DFT results

Task: estimate the PET-OMat-S (machine-learned potential) result for cubic ReO3 (Pm-3m, no. 221) ((001) plane strained biaxially by -1.2%).
Answer: mean atomic volume 13 Å^3/atom
In the lab, unstrained ReO3 (Pm-3m) shows a volume of 13.02 Å³/atom (diffraction).